formula & space group & case & method & remark & result & lab value \\
\hline
Sn5AgAs3P & R3m & - & r2SCAN, from the optical spectrum & - & ħω_p (Drude) 5.50 eV & - \\
Hf3ZrH4 & Cmmm & - & r²SCAN & - & net magnetic moment μ 0.00 μB/atom & - \\
Cs2SeI4 & I4/mmm & - & r2SCAN+rVV10 & the magnetic order is undecided & net magnetic moment μ 0.00 μB/atom & - \\
Pb3(CN2)S2 & C2/m & - & r²SCAN & - & ε_∞ 8.60 & - \\
InTe & R3m & - & r2SCAN with spin-orbit coupling & - & Rashba spin-orbit coupling strength at the top of the valence band in r2SCAN 0.15 eV Å; valence-band-edge valley splitting calculated with r²SCAN 0.000 meV & - \\
Mg2P2Se6 & R-3 & - & r2SCAN+rVV10 with independent particles and r2SCAN+rVV10's gap & - & high-frequency dielectric constant ε_∞ in the independent-particle approximation 6.90; difference in optical absorption threshold between polarizations 0.15 eV & - \\
AuRbI3 & C2/m & - & r2SCAN+rVV10 & - & cell volume per atom 39.7 Å³ per atom & volume = 40.85 Å³/atom (295 K, diffraction) \\
PtCsH & Cmcm & - & r²SCAN & - & density 6.93 g/cm³; cohesive energy of the solid 3.25 eV atom⁻¹ & - \\
AgBr & Cmmm & - & r²SCAN & without LO-TO splitting & highest Γ-point phonon frequency 119 cm⁻¹ & AgBr (Fm-3m): highest zone-centre phonon = 79 cm⁻¹ (290 K, far-infrared reflection) \\
full-Heusler SnMnPd2 & - & - & r²SCAN & - & largest atom-resolved magnetic moment 4.21 μB; saturation magnetic polarisation J_s 0.78 T; magnitude of the spin polarization at the Fermi level 10 % & ordered moment = 4.23 μB (for Mn, magnetic and neutron diffraction study), saturation moment per atom = 1.06 μB (L2_1) \\
AuScO2 & R-3m & - & HSE06 & without LO-TO splitting & highest Γ-point phonon frequency 678 cm⁻¹ & - \\
Ga2Zn3Ca & Cmmm & - & r²SCAN & - & net magnetic moment μ 0.00 μB/atom & - \\
ordered HgSe0.5S0.5 & P-4m2 & - & HSE06 & - & theoretical energy band gap 0.00 eV & - \\
CaZn4O5 & I-4 & - & r²SCAN & - & hole effective mass in the heaviest direction 2.69 m_0; VB1–VB2 splitting at the VBM 0.00 eV; minimum energy separation to the next conduction band for states near the CBM 4.15 eV; closest approach in energy of the top valence band to the next lower band around the VBM 0.00 eV & - \\
Al2InLa3H18 & P-3 & temperature: 300, bands: hse06, carriers: holes, doping: 19 & r2SCAN's bands fitted to HSE06's (with spin-orbit coupling) & - & E_g used (HSE06+SOC) 3.11 eV & - \\
SnBa2CsS4Cl & P21/c & - & HSE06 & - & theoretical energy band gap 3.77 eV & SnBa2CsS4Cl (α, monoclinic): band gap = 2.6 eV \\
ZrAgS2 & P63/mmc & - & r²SCAN & - & cell volume per atom 22.0 Å³ per atom & - \\
TiPbS2 & R-3m & - & phonons alone in PBEsol, at 300 K & - & electron mean free path at 300 K 5.7 nm & - \\
BaP2O5F2 & C2 & - & LDA & - & theoretical energy band gap 5.45 eV & - \\
CuPSe & Cmc21 & - & r2SCAN, of the electrons alone & - & refractive index 3.645; optical anisotropy Δn 0.411 & - \\
InAuMg & F-43m & compare: mixture & RPBE & - & volume V from the Hammer–Hansen–Nørskov functional (RPBE) 23.93 Å³ per atom; formation energy computed using the RPBE functional -0.395 eV atom⁻¹ & - \\
La6YTh & P4/mmm & - & r²SCAN & - & cell volume per atom 35.9 Å³ per atom & - \\
Hf2Nb4Ag & I4/mmm & - & PBEsol & - & line resistivity at 8 nm linewidth and 300 K (square cross-section) 38.2 uOhm cm & - \\
Be7SiN6 & P31m & - & r²SCAN & - & formation energy per atom -1.23 eV atom⁻¹ & - \\
CaGaGe & P-6m2 & - & r2SCAN, for the best-conducting or the mean polarisation & - & photon energy at which the interband ε_2 reaches 1 for the best-conducting or the mean polarization 0.74 eV; lowest plasmon energy (best-conducting or mean polarization) 13.59 eV & - \\
Rb2HfBr6 & I4/m & - & r2SCAN+rVV10 & - & cell volume per atom 32.8 Å³ per atom & - \\
CsLa5Te8 & C2/m & - & r2SCAN+rVV10 & - & net magnetic moment μ 0.00 μB/atom & - \\
Bi2Sm2Si3O12 & I213 & - & r²SCAN & - & static ε_r 14.8 & - \\
Nb3Pb2TlO10 & C2/m & - & r²SCAN & or more & hole effective mass in the heaviest direction 50 m_0 & - \\
TiNaON & Pbcm & - & HSE06 & - & theoretical energy band gap 0.95 eV & - \\
PbMg2As2 & P-3m1 & - & HSE06 with spin-orbit coupling & - & HSE06 band gap including spin–orbit coupling 0.48 eV; signed inversion gap at the HSE06 level (positive if normal, negative if inverted) 0.48 eV; HSE06 topologically non-trivial gap 0.00 eV & - \\
InSb2Se4Br & C2/m & - & r²SCAN & - & effective mass of electrons 0.30 m_0 & - \\